DFT results

Task: estimate the PW91 result for the (010) surface plane of yttrium scandium nitride YScN$_{2}$ (C2/m) (8.3 Å thick).
Answer: ionization potential (IP) 2.9 eV

Task: estimate the GGA-PBEsol result for a Se$_{Te}$ center (next to 3 Pt) in platinum palladium telluride PtPdTe$_{4}$ (P$\bar{3}$m1) (on 1 of 16 sublattice sites).
Answer: unit cell dimension a 4.023 angstrom, lattice parameter c 10.21 angstrom, average bond length at the dopant site (3 nearest neighbors) 2.589 angstrom and volumetric strain based on volume per atom -1.053 %

Task: estimate the GGA-PBE result for Ca4Se3SO12 (Pm).
Answer: heat of formation -1.9 eV/atom

Q: What does HSE06@PBE give for the (11$\bar{2}$0) surface plane of CuPt-ordered Ga$_{0.5}$Al$_{0.5}$As (4.1 Å thick)?
A: The theoretical E$_{g}$ (direct) is 2.537 eV.

Q: What does revPBE give for zinc-blende gallium phosphide (F$\bar{4}$3m)?
A: The average volume per atom is 22 Å³ per atom.
As measured, it has a volume of 20.24 Å³/atom (diffraction).

Q: What does GGA-PBEsol give for SrCaAu4O8 (I-4)?
A: The density is 9.290 g/cm³, the avg. NN distance r$_{NN}$ is 2.072 angstrom, the unit cell dimension a is 6.079 angstrom, the lattice parameter c is 10.10 angstrom, the avg. distance from Sr to its 8 NNs is 2.587 angstrom and the avg. distance from Ca to its 8 NNs is 2.507 angstrom.

Task: estimate the PET-OMat-S (machine-learned potential) result for a neutral V$_{Pt}$ center in Pt-Cu compound PtCu$_{5}$ (Cmmm) (36-atom simulation cell, Pt-rich chemical potentials).
Answer: formation energy E$_{f}$ 1.7 eV

Q: What does r²SCAN give for a neutral Sb$_{In}$ center (site 3 of 4) in ordered InP$_{0.75}$Sb$_{0.25}$ (P3m1) (relative to the pure elements, supercell of 32 atoms)?
A: The formation energy E$_{f}$ is 2.2 eV.